DFT results

TiSSe, nanosheet, constrained to the HfSSe lattice by r2SCAN meta-GGA (remark: doubtful) -> electron affinity 5.51 eV
rhombohedral RbLuAsI (space group R3m) by MACE-MPA-0 (machine-learned potential) -> formation energy -1.15 eV/atom
orthorhombic Ti3Ni2Al4 (space group C222) by SevenNet-l3i5 (machine-learned potential) -> lowest optical phonon at the zone centre (negative if imaginary) -99.23 cm⁻¹
monoclinic ZnV2O6 (space group C2/m) by DFT (PBE) -> volume 13.5 Å³/atom [experiment: ZnV2O6 (C2): volume 11.07 Å³/atom (diffraction)]
Al4P3As (space group Amm2), -2.4% biaxial strain in the (001) plane by PW91 -> energy relative to the unstrained cell 9.985 meV/atom, mean in-plane stress, positive in tension -3.201 GPa
orthorhombic HoNiGe3 (space group Cmmm) by DFT (PBE) -> volume 18.1 Å³/atom
Cu3AsSe4 (space group I-42m), +0.75% uniaxial strain along [001] by DFT (PBEsol) -> volume 21.1 Å³/atom
rhombohedral GaAlAsSb (space group R3m), (0001) plane strained biaxially by -1% by DFT (PBE) -> lattice constant a 4.204 Å, lattice constant c 20.87 Å, density 4.576 g/cm³, mean distance to the nearest neighbour 2.536 Å, shortest distance from Ga to its first shell of neighbours 2.551 Å, longest distance from Ga to its first shell of neighbours 2.684 Å
CrNbSe4, nanosheet, biaxial in-plane strain ε = +1.2% by HSE06 hybrid DFT -> magnetic moment 0.48 μB/atom
fluorite CdF2 by r2SCAN meta-GGA -> static dielectric constant 7.9 [experiment: static permittivity 8.33 (300 K, 100 kHz to 10 MHz)]
wurtzite GaP (space group P6_3mc), +1.5% strain along the [1-100] axis, no transverse cell relaxation by DFT (PBEsol) -> lowest optical phonon at the zone centre (negative if imaginary) 74.17 cm⁻¹
rhombohedral MgMnO2 (space group R-3m) by LDA+U (remark: not the ground state) -> magnetic moment 1.25 μB/atom